Experiment gives unstrained Fe2CoSi (F-43m) a saturation moment per atom of 1.22 μB (polycrystal, 5 K, SQUID magnetometry at 5 T). According to GAM, inverse Heusler Fe2CoSi (F-43m) (+3% biaxial strain in the (001) plane, other dimensions held) has a magnetization M of 1.54 μB/atom.
At the PBEsol level, Co5AlCu (I4mm) (on the lattice of Co5NiCu) shows a magnetization M of 0.90 μB/atom.
At the LDA level, PbMoF6 (P312) shows a magnetization M of 0.25 μB/atom.
According to r2SCAN, monoclinic Rh2CrTe4 (C2/m) (biaxially strained by -1% in the (100) plane) has a magnetization M of 0.55 μB/atom.
In experiments on CrTe2 (P-3m1), the saturation moment per atom is 0.5667 μB. According to HSE06, CrTe2 (Pnnm) (remark: not the ground state) has a magnetization M of 0.00 μB/atom.
At the PBEsol level, Mn2IrCo2PdAl2 (P-4m2) shows a magnetization M of 1.12 μB/atom.
At the r²SCAN+rVV10 level, tetragonal Cu3Fe (I4/mmm) shows a magnetization M of 0.78 μB/atom.
At the HSE06 level, tetragonal MgNi8 (I4/mmm) shows a magnetization M of 0.62 μB/atom.
According to r2SCAN, hexagonal LaCmBr3Cl3 (P-6) (under uniaxial strain of +3% in the [11-20] direction, other dimensions fixed) has a magnetization M of 0.88 μB/atom.
At the mBEEF level, hexagonal InNi3 (P63/mmc) shows a magnetization M of 0.30 μB/atom.
According to WC, Fe13Ga3 (Amm2) (at 10 GPa) has a magnetization M of 1.74 μB/atom.
According to PBEsol+SOC, tetragonal Al2PtRu2IrMn2 (P-4m2) has a magnetization M of 0.88 μB/atom.
At the HSE06 level, monoclinic H8Mn3P2O12 (P21/c) (remark: not the ground state) shows a magnetization M of 0.60 μB/atom.
At the HSE06 level, rhombohedral HfFeF6 (R-3) shows a magnetization M of 0.50 μB/atom.
In experiments on ReMnSr2O6 (double perovskite, P21/c) at ambient pressure, the saturation moment per atom is 0.28 μB (4.2 K, at 5 T). According to BEEF-vdW, cubic ReMnSr2O6 (Fm-3m) (at 8 gigapascals) (remark: doubtful) has a magnetization M of 0.15 μB/atom.
At the optPBE-vdW level, Nb2CoIrNi8 (P-4m2) (-0.8% uniaxial strain along [100]) shows a magnetization M of 0.23 μB/atom.